Computed values

crystal; symmetry; system; functional; remark; result; measured
ordered AlP0.5As0.5; R3m; -; WC; -; calculated minimum direct band gap 2.126 eV; -
dhcp Pd; P63/mmc; -; GFN1-xTB (tight binding); -; softest optical mode frequency at q = 0 (negative if unstable) 39.95 cm^-1; -
delafossite CuAlO2; R-3m; -; PW91; -; total-energy difference E − E_R3m -446.5 meV per atom; -
HfTi2C3; C2/m; +1% uniaxial strain along [100]; DFT-PBEsol; doubtful: the k-mesh, or the interpolation on it, may be too coarse; near-Fermi-level density of states (DOS, window half-width ≈ 0.4 eV) 0.163 states/eV per atom; -
KLaSn2O6; P4/mmm; -; DFT-PBEsol; -; "calculated density 6.339 g/cm3; average nearest-neighbor distance 2.185 angstrom; a-axis length 4.048 angstrom; c-axis length 8.176 angstrom; mean bond length between the La site and its 12 nearest neighbours 2.744 angstrom"; -
Ti2TaNbN4; R3m; -; DFT (LDA); -; calculated electronic band gap 0.00 eV; -
rhodium aluminide (RhAl); P3m1; -; DFT-PBE; -; V/N 14.5 Å^3/atom; -
fcc gold; -; -; DFT-PBEsol; -; bulk modulus B 173 GPa; bulk modulus 171 GPa (isothermal)
Pb6HgZnS8; P2/m; -; HSE06@PBE; -; calculated electronic band gap 1.55 eV; -
Sc4Mn7Al; P-3m1; -2% uniaxial strain along [11-20]; PET-OMAD-S (machine-learned potential); -; "strain energy per atom 2.323 meV per atom; σ_uniaxial (tensile > 0) -2.742 GPa"; -
ScCu2InO4; P-3m1; -; PBE+U+D3(BJ)-ATM; -; "elastic constant C33 336.7 GPa; elastic constant C44 14.68 GPa; ν_VRH 0.366; polycrystalline longitudinal sound velocity 5.776 km s⁻¹; transverse wave speed c_T in a polycrystalline solid 2.652 km s⁻¹; Debye temperature from elastic constants 374.5 K"; -
CoSi; Fm-3m; -; DFT-PBE; -; "electronic density of states at the Fermi level N(E_F) 0.662 states/eV per atom; mean magnitude of the group velocity on the Fermi surface 4.703 10⁵ m/s"; -
barium monosilicide (BaSi); Cmcm; pressurized to 1.5 GPa; DFT-PBE; doubtful; mean magnitude of the group velocity on the Fermi surface 2.992 10⁵ m/s; -
Ba2ZrRuO6; P4/mmm; -; SevenNet-l3i5 (machine-learned potential); without LO-TO splitting; maximum zone-center phonon frequency (no LO-TO splitting) 678 cm^-1; -
HgFe2S4; Fd-3m; -; MACE-MPA-0 (machine-learned potential); -; bulk modulus B 91 GPa; -
BaPbTi2O6; Amm2; pressurized to 9 GPa; DFT-PBEsol; -; V/N 11.9 Å^3/atom; -
PrPd2Sb2; I4/mmm; -; DFT-PBE; -; "spin polarisation near the Fermi level 80.32 %; maximum spin magnetic moment on a single atom 2.300 μ_B"; -
Pb3SnTi2O9; Cmmm; -; SevenNet-l3i5+D3(BJ) (machine-learned potential); -; softest optical mode frequency at q = 0 (negative if unstable) -143.5 cm^-1; -
NbWS2Te2; P3m1; -; PBE+D3(BJ); -; V/N 21.3 Å^3/atom; -
PtAgCu2; P4/mmm; -; DFT-PBEsol; doubtful; mean magnitude of the group velocity on the Fermi surface 8.186 10⁵ m/s; -
ScCu3In2O6; C2/m; -; HSE03; -; calculated minimum direct band gap 2.187 eV; -
MgCdZnO3; P3m1; uniaxial strain ∥ [1-100]: -0.75%; GLLB-SC; -; calculated electronic band gap 2.51 eV; -
LuCoSi3; Cmmm; -; DFT-PBE; -; net spin moment 0.00 μB/atom; -
HfZr2O6; C2; -; DFT-PBE; -; V/N 25.4 Å^3/atom; -
LaHf2TaO8; I-4; keeping the LuHf2TaO8 lattice; DFT-PBE; doubtful; electron effective mass 1.92 mₑ; -
LaAlO3; Cm; -; DFT-PBE; -; "calculated density 4.853 g/cm3; average nearest-neighbor distance 1.902 angstrom; a-axis length 12.06 angstrom; b 4.013 angstrom; c-axis length 6.833 angstrom; cell angle beta (conventional cell) 117.7 degrees"; LaAlO3 (perovskite, R-3c): density 6.532 g/cm³ (from unit-cell volume)
InGaAl2O6; R3; -; DFT-r2SCAN; -; calculated minimum direct band gap 4.125 eV; -
ordered Hf0.75Zr0.25O2; Amm2; uniaxial strain ∥ [100]: +1.6%; LDA (VWN); doubtful; harmonic average of the effective mass of holes over crystal directions 1.211 mₑ; -
MgAl2ZrO6; R32; -; r2SCANh; -; calculated minimum direct band gap 5.151 eV; -
LuTaO4; P-4m2; -; PET-OMat-S (machine-learned potential); -; softest optical mode frequency at q = 0 (negative if unstable) -145.2 cm^-1; -
Ca2SiCO6; R32; -; DFT-PBE; -; "elastic constant C33 77.94 GPa; elastic constant C44 29.57 GPa"; -
Pd2As; Cmc21; biaxially strained by +0.75% in the (001) plane; DFT-PBE; -; V/N 16.0 Å^3/atom; unstrained Pd2As (Cmc21): volume 14.98 Å³/atom (diffraction)